First-principles data

Na4UO5 (I4/m) by PET-OMat-S (machine-learned potential) → volume 14 Å³ per atom
La3Co2O7 (I4/mmm) by HSE06 (remark: doubtful) → calculated band gap 0.8 eV
Ca2FeMoO6 (#87), fixed Sr2FeMoO6 cell by WC → net moment 0.4 μB per atom [observed: unstrained Ca2FeMoO6 (B-site ordered monoclinic double perovskite, P21/c): saturation moment per atom 0.36 μB (ceramic, 5 K, SQUID magnetometry)]
HfCaN$_2$ (I4$_1$/amd), cell parameters taken from CaTiN$_2$ by PBEsol → calculated band gap 0.0 eV
HfTi2Zn2Al2 (Cm), Cm order with 70% unlike pairs by r²SCAN → energy of formation -0.4 eV per atom
C$_7$H$_8$O$_2$Te (P$\bar{1}$), 1 GPa by r2SCAN+D3(BJ)-ATM → calculated smallest direct gap 2.061 eV
AgPt$_6$Fe (I4/mmm) by MACE-MPA-0 (machine-learned potential) → shear modulus (Hill average) 75.35 GPa, Young's modulus (Hill average) 202.7 GPa, highest zone-centre vibration of the computed cell 205.6 cm⁻¹, Poisson's ratio (Hill average) 0.345, longitudinal speed of sound in a polycrystal 4.218 km/s, transverse speed of sound in a polycrystal 2.051 km/s
Ga8Se5S3 (P3m1) by HSE06+D3 → calculated band gap 2.1 eV
ZrSnSe2S2 (P-4) by HSE06@PBE → calculated band gap 2.1 eV
Na$_2$H$_4$InO$_4$Cl (P4/nmm) by SevenNet-l3i5+D3(BJ) (machine-learned potential) → energy of formation -1.4 eV per atom
AlAgNiTi (F$\bar{4}$3m) by RPA@r2SCAN → energy of formation -0.1 eV per atom
Hf2CrMn (Fm-3m), -2% uniaxial strain along [111] by r²SCAN → volume 17 Å³ per atom